DFT results

[r2SCAN+U] MnV2O5 (space group Cmcm): formation enthalpy = -2.38 eV atom⁻¹
[DFT-r2SCAN] GaCoMnV (space group P-43m): net magnetization = 0.01 Bohr magnetons per atom; vs measured: GaCoMnV (alloy, Fm-3m): saturation moment per atom 0.0925 μB (5 K, magnetization)
[r2SCANh] AlCdSbTe (space group R3m), NM calculation: formation enthalpy = -0.25 eV atom⁻¹
[a photodiode's simulation (drift-diffusion, with HSE06's gap and carriers and r2SCAN's spectrum)] Bi3YO6 (space group R-3) (remark: for evenly absorbed light, since the calculation absorbs none): J_sat = 811.8 A/cm²
[r2SCAN, from the optical spectrum] NbTeSe (space group P3m1): Drude plasma frequency = 1.37 eV
[r2SCANh, of the electrons alone, at long wavelengths] In2Ce2Ba4O11 (space group Pm): optical anisotropy Δn = 0.052, optical index n = 2.057
[linear response in r2SCAN] Hf2ZrO (space group Cc): λep = 0.20
[DFT-r2SCAN] Ga2ZnPtSr2 (space group Cm), NM calculation: ρ_calc = 6.73 g/cm³, atomization energy per atom = 3.36 eV atom⁻¹, density of states at the Fermi energy = 0.597 per eV per atom
[DFT-r2SCAN] BaAs3 (space group C2/m): ρ_calc = 5.36 g/cm³, energy above the convex hull of competing phases = -19 meV per atom, atomization energy per atom = 3.44 eV atom⁻¹, density of states at the Fermi energy = 0.04 per eV per atom
[DFT-r2SCAN] Ti3AlO (space group Cmcm): imaginary part of the interband dielectric function averaged over 800–2500 nm = 33.5, volume-normalized absorption cross-section of a small spherical particle in water, averaged over λ = 700–1350 nm = 5.8 μm² per μm³, volume-normalized absorption cross-section of a small spherical particle in water, averaged over λ = 400–700 nm = 14.8 μm² per μm³
[r2SCAN+rVV10] Cs4Re6S13 (space group C2/c): formation enthalpy = -0.93 eV atom⁻¹
[DFT-r2SCAN] Fe4Si (space group I4/m): volume = 11.6 Å³/atom
[DFT-r2SCAN] V2Ho2C3(001) surface (space group C2/m): surface energy = 1.63 J/m^2
[perturbation theory (r2SCAN)] SnCa3F2 (space group Cmcm): high-frequency dielectric constant used as input to AMSET = 9.1
[harmonic phonons in HSE06 (with PBEsol+U's Born charges)] V4O7 (tetravanadium heptoxide) (space group P-1): average phonon frequency (HSE06) = 405 cm⁻¹, HSE06 zero-point energy = 75.3 meV per atom, HSE06 frequency of the lowest cell-doubling zone-boundary mode (imaginary modes shown as negative) = 107 cm⁻¹, maximum phonon frequency (HSE06) = 861 cm⁻¹, HSE06-calculated single-axis √⟨u²⟩ of O at T = 0 K = 0.0521 angstrom, average O force constant calculated with the HSE06 hybrid functional = 225 N/m
[r2SCAN+rVV10] Be2ZnS3 (space group Fdd2): ρ_calc = 3.13 g/cm³, energy above the convex hull of competing phases = 17 meV per atom, atomization energy per atom = 4.25 eV atom⁻¹
[Boltzmann equation in r2SCAN, with Ho's mass set to 24.3] Ho2MgTiO6 (space group P21/c), temperature: 300, mass of: Ho, mass: 24.3: average lattice thermal conductivity at 300 K (BTE, r2SCAN) with the atomic mass of one element changed = 6.86 W/(m K), maximum directional κL at 300 K from the r2SCAN phonon Boltzmann transport equation with one element's mass modified = 7.03 W/(m K), smallest principal component of the lattice thermal conductivity tensor at 300 K from the Boltzmann transport equation with r²SCAN and a modified mass for one element = 6.68 W/(m K), lattice thermal conductivity anisotropy κ_max/κ_min at 300 K with one element's mass changed (BTE, r2SCAN) = 1.05, isotopically pure average lattice thermal conductivity at 300 K (r2SCAN, BTE, one element's mass changed) = 6.89 W/(m K), mean fractional linewidth ⟨Γ/ω⟩ at T = 300 K from the phonon BTE (r2SCAN, one element assigned a different mass) = 1.97 %
[DFT-HSE06] Rb4MgF6 (space group R-3c): theoretical E_gap = 7.85 eV
[DFT-HSE06] roquesite (copper indium disulfide): theoretical E_gap = 1.20 eV; vs measured: band gap 1.5 eV (chalcopyrite)
[DFT-r2SCAN] AlPd2Y2 (space group C2/c): volume = 20.9 Å³/atom
[DFT-r2SCAN] perovskite VTmO3: formation enthalpy = -3.36 eV atom⁻¹
[PBEsol with the coupling to phonons] La3OsSi2 (space group Pnma): Sommerfeld constant γ = 28.55 mJ/(mol K²)
[r2SCAN+U] Ti4FeBiPb4O15 (space group Cmm2): max. atomic moment = 3.77 Bohr magnetons, spontaneous magnetization = 0.00 T, energy gain of the FM state over the most stable alternative spin configuration = -19 meV per magnetic atom
[r2SCAN0] Mg2SiO4 (dimagnesium silicate) (space group Cmc2_1) (remark: without LO-TO splitting): top zone-centre optical mode = 933 cm⁻¹; vs measured: Mg2SiO4 (spinel, Fd-3m): highest zone-centre phonon 837 cm⁻¹ (powder, micro-Raman)